Simulation summary

Task: estimate the WC result for a neutral V-on-Li antisite (site 5 of 5) in Li3VF6 [C2/c] (60-atom cell).
Answer: calculated maximum bandgap in the neighbourhood of the Fermi energy 1.113 eV and calculated gap between the highest occupied and lowest unoccupied levels 0.000 eV

Task: estimate the DD-PBE0 result for a neutral Cu-on-Ga antisite in CuGaSi2O6 [R3] (40-atom cell).
Answer: calculated maximum bandgap in the neighbourhood of the Fermi energy 2.047 eV, total magnetic moment per cell 2 μB and maximum site-projected spin moment 0.471 μB

Task: estimate the GGA-PBEsol result for Al5As4GaP2 [P3m1].
Answer: calculated maximum bandgap in the neighbourhood of the Fermi energy 1.223 eV and calculated gap between the highest occupied and lowest unoccupied levels 1.223 eV

Task: estimate the LDA result for Mg incorporated on the In sublattice in GaInSSe [P2/m] (sublattice concentration 1/8).
Answer: calculated maximum bandgap in the neighbourhood of the Fermi energy 0.601 eV and calculated gap between the highest occupied and lowest unoccupied levels 0.000 eV

Task: estimate the DD-r2SCANH result for Zn incorporated on the Ge sublattice (4-fold site) in Ge3N4 [I4_1/amd] (sublattice concentration 1/12) (remark: doubtful: the moment doesn't fit the electron count, so bands are partly filled on this k-mesh).
Answer: calculated maximum bandgap in the neighbourhood of the Fermi energy 2.426 eV, calculated gap between the highest occupied and lowest unoccupied levels 0.000 eV, total magnetic moment per cell 1.501 μB and maximum site-projected spin moment 0.219 μB

Q: What does HSE06 give for Sr incorporated on the Ba sublattice in BaPo [Fm-3m] (sublattice concentration 1/16)?
A: The calculated maximum bandgap in the neighbourhood of the Fermi energy is 2.088 eV and the calculated gap between the highest occupied and lowest unoccupied levels is 2.088 eV.

As measured, AgGaSe2 (I-42d) has a band gap of 1.8 eV (powder, optical band gap).
Task: estimate the HSE06 result for chalcopyrite AgGaSe2.
Answer: calculated maximum bandgap in the neighbourhood of the Fermi energy 1.391 eV and calculated gap between the highest occupied and lowest unoccupied levels 1.391 eV

Experimentally, undoped Ag2In2S6Si (Cc) has an optical gap of 2.06 eV (single crystal, 200 K).
Q: What does GGA-PBEsol give for neutral antisite Si on the S sublattice (site 2 of 6) in Ag2In2S6Si [Cc] (44-atom supercell)?
A: The calculated maximum bandgap in the neighbourhood of the Fermi energy is 0.367 eV and the calculated gap between the highest occupied and lowest unoccupied levels is 0.367 eV.

Task: estimate the HSE12 result for Sr incorporated on the K sublattice (18-fold site) in K2O2Pd [Cmc2_1] (sublattice concentration 1/12).
Answer: calculated maximum bandgap in the neighbourhood of the Fermi energy 1.698 eV, calculated gap between the highest occupied and lowest unoccupied levels 1.169 eV, total magnetic moment per cell 1 μB and maximum site-projected spin moment 0.417 μB

Q: What does HSE06 give for NbO8ScSi2 [I-4]?
A: The calculated maximum bandgap in the neighbourhood of the Fermi energy is 4.388 eV and the calculated gap between the highest occupied and lowest unoccupied levels is 4.388 eV.

Q: What does HISS+SOC give for Al2GaPSb2 [Cm] (remark: doubtful: the k-points may have missed a band edge, or a crossing of bands)?
A: The calculated maximum bandgap in the neighbourhood of the Fermi energy is 1.465 eV and the calculated gap between the highest occupied and lowest unoccupied levels is 1.465 eV.

Q: What does HSE06 give for a neutral Cr vacancy in Cr3GaMn2S8 [R-3m] (28-atom supercell)?
A: The calculated maximum bandgap in the neighbourhood of the Fermi energy is 0.454 eV, the calculated gap between the highest occupied and lowest unoccupied levels is 0.000 eV, the total magnetic moment per cell is 2 μB and the maximum site-projected spin moment is 4.254 μB.

Q: What does r2SCANh give for As incorporated on the O sublattice in double perovskite GeLa2MgO6 (sublattice concentration 1/18)?
A: The calculated maximum bandgap in the neighbourhood of the Fermi energy is 1.476 eV and the calculated gap between the highest occupied and lowest unoccupied levels is 0.000 eV.

Q: What does HSE06 give for Al3In3N4P2 [P1]?
A: The calculated maximum bandgap in the neighbourhood of the Fermi energy is 0.213 eV and the calculated gap between the highest occupied and lowest unoccupied levels is 0.213 eV.

Q: What does r2SCAN+rVV10 give for a neutral Zn vacancy in Cd3S3Te2Zn2 [I-4m2] (30-atom supercell)?
A: The calculated maximum bandgap in the neighbourhood of the Fermi energy is 1.025 eV and the calculated gap between the highest occupied and lowest unoccupied levels is 0.000 eV.

Task: estimate the GW (G₀W₀@PBEsol) result for H6LiNa2Rh [P-3m1].
Answer: calculated maximum bandgap in the neighbourhood of the Fermi energy 4.644 eV and calculated gap between the highest occupied and lowest unoccupied levels 4.644 eV

Q: What does HSE06 give for Sn incorporated on the Sc sublattice in thortveitite-type Ge2O7Sc2 (sublattice concentration 1/6)?
A: The calculated maximum bandgap in the neighbourhood of the Fermi energy is 2.859 eV, the calculated gap between the highest occupied and lowest unoccupied levels is 0.996 eV, the total magnetic moment per cell is 1 μB and the maximum site-projected spin moment is 0.248 μB.

Task: estimate the r²SCAN result for delafossite CuInO2 [R-3m].
Answer: calculated maximum bandgap in the neighbourhood of the Fermi energy 0.679 eV and calculated gap between the highest occupied and lowest unoccupied levels 0.679 eV

Q: What does HSE06+D3(BJ) give for Cl4Ta [C2/m]?
A: The calculated maximum bandgap in the neighbourhood of the Fermi energy is 2.143 eV and the calculated gap between the highest occupied and lowest unoccupied levels is 2.143 eV.

Q: What does M06-2X give for a neutral S vacancy (site 1 of 2) in S2SeTeZn4 [P3m1] (32-atom supercell) (remark: doubtful)?
A: The calculated maximum bandgap in the neighbourhood of the Fermi energy is 3.042 eV.

Task: estimate the r²SCAN result for a neutral O vacancy (5-fold site) in Na4NpO5 [I4/m] (30-atom supercell) (remark: doubtful).
Answer: calculated maximum bandgap in the neighbourhood of the Fermi energy 1.079 eV

In the lab, undoped GeS2 (amorphous) shows an optical gap of 3.2 eV (298 K, approximate).
Q: What does HSE06 give for Al incorporated on the Ge sublattice in GeS2 [I-42d] (25% Al-doped)?
A: The calculated maximum bandgap in the neighbourhood of the Fermi energy is 3.149 eV, the calculated gap between the highest occupied and lowest unoccupied levels is 0.000 eV, the total magnetic moment per cell is 0.999 μB and the maximum site-projected spin moment is 0.140 μB.

Q: What does r2SCAN+D3(BJ)-ATM give for a neutral Ca-on-Hf antisite in orthorhombic CaHfO3 [Pnma] (40-atom cell)?
A: The calculated maximum bandgap in the neighbourhood of the Fermi energy is 4.894 eV and the calculated gap between the highest occupied and lowest unoccupied levels is 0.000 eV.

Q: What does HSE06 give for a neutral Pb vacancy (site 4 of 6) in Pb6SSe6Sn [Cm] (42-atom supercell)?
A: The calculated maximum bandgap in the neighbourhood of the Fermi energy is 0.630 eV and the calculated gap between the highest occupied and lowest unoccupied levels is 0.000 eV.